Simulation summary

Crystal & Space group & Case & observed & Method & Remark & Result \\
\hline
Cs$_2$SnBrI$_5$ & I4mm, tetragonal & - & Cs2SnBrI5 (alloy, Fm-3m): band gap 1.38 eV (film, optical absorption edge) & vdW-DF & - & calculated VBM–CBM gap 0.23 eV \\
Ga$_2$CS & P3m1, trigonal & biaxial ε$_∥$ = +1%, (0001) plane & - & DFT-r2SCAN & - & strain energy 2.733 meV/atom; average in-plane stress (tensile positive) 2.690 GPa \\
CdZnS2 & P-4m2 & - & - & DFT-PBEsol & - & V/N 21.7 Å^3/atom \\
CrTi$_2$TaC$_4$ & Cmmm, orthorhombic & +2% uniaxial strain parallel to [001] & - & DFT-PBE & - & length of lattice vector a 6.050 Å; unit-cell edge length b 8.607 Å; lattice parameter c 3.134 Å; density ρ 7.665 g/cm³; mean distance to the closest neighbouring atom 2.142 Å; shortest Cr–neighbor distance in the first coordination shell 2.119 Å \\
ordered Ta$_{1.5}$Nb$_{1.5}$Br$_8$ & Cm, monoclinic & biaxial ε$_∥$ = +1%, (001) plane & - & rSCAN & doubtful: the gap is so narrow that the bands may be crossed or inverted & calculated VBM–CBM gap 0.08 eV \\
V10Sn3Si3 & P-62m & -1.2% biaxial strain in the (10-10) plane & - & DFT-r2SCAN & - & V/N 14.7 Å^3/atom \\
ordered Mg$_{0.5}$Zn$_{0.5}$O & P$\bar{4}$m2, tetragonal & biaxial ε$_∥$ = +2%, (001) plane & - & SCAN & - & strain energy 2.740 meV/atom; average in-plane stress (tensile positive) 1.899 GPa \\
K$_2$AuMnF$_6$ & Fm$\bar{3}$m, cubic & - & - & DFT-PBEsol & - & density ρ 4.680 g/cm³; mean distance to the closest neighbouring atom 2.195 Å; length of lattice vector a 8.574 Å; average of the 6 shortest interatomic distances from the Au site 2.357 Å \\
MgSnAs$_2$ & R3m, rhombohedral & -1.5% uniaxial strain parallel to [11$\bar{2}$0] & - & r2SCAN+D3(BJ) & doubtful & DOS within ~0.2 eV of E$_F$ 0.032 states/eV per atom \\
ScCo$_6$AsP$_3$ & P$\bar{6}$m2, hexagonal & - & - & MACE-MPA-0 (machine-learned potential) & - & compression modulus 197 GPa \\
V$_2$OTeI$_2$ & P4mm, tetragonal & at a pressure of 4 GPa & - & r2SCAN+rVV10 & - & DOS within ~0.2 eV of E$_F$ 0.647 states/eV per atom \\
Mg$_2$CuGeO$_4$ & Cm, monoclinic & - & - & DFT-r2SCAN & - & DOS within ~0.2 eV of E$_F$ 0.312 states/eV per atom \\
ZrTiO4 & P21/m & - & ZrTiO4 (Pbcn): formation enthalpy -2024.1 kJ/mol (298 K) & DFT-PBE & doubtful: it includes the strain energy of another functional's geometry & enthalpy of formation -3.16 eV/atom \\
ordered InGa$_{0.5}$Al$_{0.5}$O$_3$ & Cm, monoclinic & -1% uniaxial strain parallel to [010] & - & DFT-PBE & - & electron band mass 0.22 m₀ \\
ZrTiN$_2$O & Cm, monoclinic & -1.6% uniaxial strain parallel to [100] & - & DFT-PBEsol & - & V/N 10.8 Å^3/atom \\
PtNi$_3$Cu$_2$Al$_4$ & P3m1, trigonal & (10$\bar{1}$0)-plane biaxial strain: +1%, cell clamped out of plane & - & PW91 & - & calculated VBM–CBM gap 0.00 eV \\
CsKS & F$\bar{4}$3m, cubic & - & - & PET-OMAD-S+D3(BJ) (machine-learned potential) & - & compression modulus 18 GPa \\
mullite-type Bi$_2$Al$_4$O$_9$ & - & biaxial ε$_∥$ = -1%, (001) plane & Bi2Al4O9 (Pbam): a = 7.713, b = 8.114, c = 5.691 Å (diffraction, on the paper's own axes); unstrained Bi2Al4O9 (Pbam): density 6220 kg/m³ & DFT-PBEsol & - & length of lattice vector a 7.614 Å; unit-cell edge length b 8.068 Å; lattice parameter c 5.741 Å; density ρ 6.308 g/cm³; mean distance to the closest neighbouring atom 1.855 Å; shortest O–neighbor distance in the first coordination shell 1.742 Å \\
CaCoO$_2$ & P4/mmm, tetragonal & +0.8% uniaxial strain parallel to [100] & - & SevenNet-l3i5 (machine-learned potential) & - & V/N 12.2 Å^3/atom \\
Ba$_2$Mn$_2$OSe$_2$F$_2$ & I4/mmm, tetragonal & FM & Ba2Mn2OSe2F2 (I4/mmm): a = 4.276, c = 19.592 Å (powder, 295 K, X-ray Rietveld refinement) & DFT-PBEsol & - & length of lattice vector a 4.234 Å; lattice parameter c 19.31 Å; density ρ 5.721 g/cm³; mean distance to the closest neighbouring atom 2.484 Å \\
ZnSiN2 & P3m1 & at 1.5 GPa & - & DFT-HSE06 & - & calculated smallest valence-to-conduction band gap at the same k-point 1.891 eV \\
ordered GeZr$_{0.5}$Ti$_{0.5}$O$_3$ & Pmm2, orthorhombic & at a pressure of 3 GPa & - & PET-MAD-S 1.6 (machine-learned potential) & - & V/N 12.9 Å^3/atom \\
YSc$_2$InN$_4$ & P2/m, monoclinic & +1% uniaxial strain parallel to [001] & - & DFT-PBE & without LO-TO splitting & highest-frequency Γ mode without LO–TO splitting 591 cm^-1 \\
10H-zinc sulphide & P6$_3$mc, hexagonal & biaxial ε$_∥$ = +2%, (10$\bar{1}$0) plane & - & SevenNet-0 (machine-learned potential) & - & strain energy 6.136 meV/atom; average in-plane stress (tensile positive) 2.389 GPa \\